Simulation summary

With HSE06@PBE, we obtain for a two-dimensional structure of matlockite-type BiOCl (2L) a calculated smallest valence-to-conduction band gap at the same k-point of 4.310 eV. Measurements on bulk BiOCl (P4/nmm) find a smallest direct gap of 3.5 eV (298 K, optical absorption).
With HSE06@PBE, we obtain for the (100) surface of Ga2AlAs2Sb (Pmn21) (4.1 Å film) a calculated smallest valence-to-conduction band gap at the same k-point of 2.245 eV.
Calculations on the (010) surface of LaYO3 (P21/m) (5.7 Å film) with PBE0@PBE yield a calculated smallest valence-to-conduction band gap at the same k-point of 4.785 eV.
Calculations on cubic RbAu(110) surface (Pm-3m, no. 221) (t_film = 14.8 Å) with PW91 yield a calculated smallest valence-to-conduction band gap at the same k-point of 0.874 eV.
Calculations on orthorhombic Ta2O5(110) surface (Cmmm, no. 65) (t_film = 11.1 Å) with HSE06@PBE yield a calculated smallest valence-to-conduction band gap at the same k-point of 4.752 eV. As measured, bulk Ta2O5 (Amm2) has a band gap of 4.0 eV (powder, diffuse reflectance).
Calculations on the (100) surface of GeZrO4 (Cmmm) (9.9 Å film) with HSE06@PBE yield a calculated smallest valence-to-conduction band gap at the same k-point of 2.207 eV.
Calculations on Ag2GaAlO4 (P-3m1) with HSE06@PBE yield a calculated smallest valence-to-conduction band gap at the same k-point of 3.576 eV.
Calculations on monoclinic CdBiO2Br (P2_1/m, no. 11) with DFT-HSE06 yield a calculated smallest valence-to-conduction band gap at the same k-point of 3.981 eV.
With PBE+D3(BJ), we obtain for a two-dimensional structure of monoclinic WMoS2Se2 (Cm, no. 8) (2L) a calculated smallest valence-to-conduction band gap at the same k-point of 1.568 eV. In the lab, WMoS2Se2 (alloy, P63/mmc) shows an optical gap of 1.74 eV (nanostructure, UV-Vis absorbance).
With DFT (LDA), we obtain for a two-dimensional structure of hexagonal MoSeTe (P6_3mc, no. 186) (3L) a calculated smallest valence-to-conduction band gap at the same k-point of 0.421 eV.
Calculations on a two-dimensional structure of monoclinic ordered W0.5Mo0.5O3 (Pm, no. 6) (2L) with DFT-PBE yield a calculated smallest valence-to-conduction band gap at the same k-point of 1.551 eV.
Calculations on the (111) surface of vacancy-ordered double perovskite Cs2SnBr6 (Fm-3m) (6.2 Å film) with DFT-r2SCAN yield a calculated smallest valence-to-conduction band gap at the same k-point of 2.262 eV.
With DFT-PBE, we obtain for ScAlO3 perovskite a calculated smallest valence-to-conduction band gap at the same k-point of 4.821 eV.
Calculations on a two-dimensional structure of trigonal ordered GaTe0.5Se0.5 (P3m1, no. 156) (4L) with HSE06@PBE yield a calculated smallest valence-to-conduction band gap at the same k-point of 1.236 eV. Measurements on GaTe0.5Se0.5 (alloy, monoclinic, C2/m) find a band gap of 1.8 eV (nanostructure, photoluminescence).
Calculations on hexagonal ZrSiC2 (P6_3mc, no. 186) with PBE0@PBE yield a calculated smallest valence-to-conduction band gap at the same k-point of 2.273 eV.
With HSE06@PBE, we obtain for CsGaS2-mC16(001) surface (C2/c, no. 15) (t_film = 11.0 Å) a calculated smallest valence-to-conduction band gap at the same k-point of 3.676 eV.
Calculations on monoclinic InGaAl2N4(010) surface (Cm, no. 8) (t_film = 6.4 Å) with PBE+D3(BJ) yield a calculated smallest valence-to-conduction band gap at the same k-point of 1.674 eV.
With DFT-r2SCAN, we obtain for Al5PAs4 (R3m) a calculated smallest valence-to-conduction band gap at the same k-point of 2.425 eV.
Calculations on alpha-quartz SiO2(0001) surface (P3_121, no. 152) (t_film = 9.2 Å) with HSE06@PBE yield a calculated smallest valence-to-conduction band gap at the same k-point of 5.456 eV. As measured, bulk SiO2 (P42/mnm) has an optical gap of 8.75 eV (single crystal, 290 K, optical absorption threshold).
With HSE06@PBE, we obtain for a sheet of MoSSe (P-3m1) (1 layer) a calculated smallest valence-to-conduction band gap at the same k-point of 2.321 eV.
Calculations on monoclinic InSe (C2/m, no. 12) with PBE+D3 yield a calculated smallest valence-to-conduction band gap at the same k-point of 1.225 eV. As measured, InSe (rhombohedral, R3m) has a smallest direct gap of 1.35 eV.
With DFT-PBE, we obtain for a slab model of the (110) surface of ZnTe (ca. 9 Å thick, outermost tellurium exchanged for selenium) a calculated smallest valence-to-conduction band gap at the same k-point of 1.323 eV.
With r²SCAN+D4, we obtain for the (010) surface of GaAl2Bi3 (Imm2) (20.2 Å film) a calculated smallest valence-to-conduction band gap at the same k-point of 0.229 eV.
Calculations on rhombohedral GaAlO3(11-20) surface (R-3, no. 148) (t_film = 7.4 Å) with revPBE+D3(BJ) yield a calculated smallest valence-to-conduction band gap at the same k-point of 2.245 eV. In the lab, GaAlO3 (alloy, R-3c) shows a band gap of 6.45 eV (film, XPS energy-loss onset).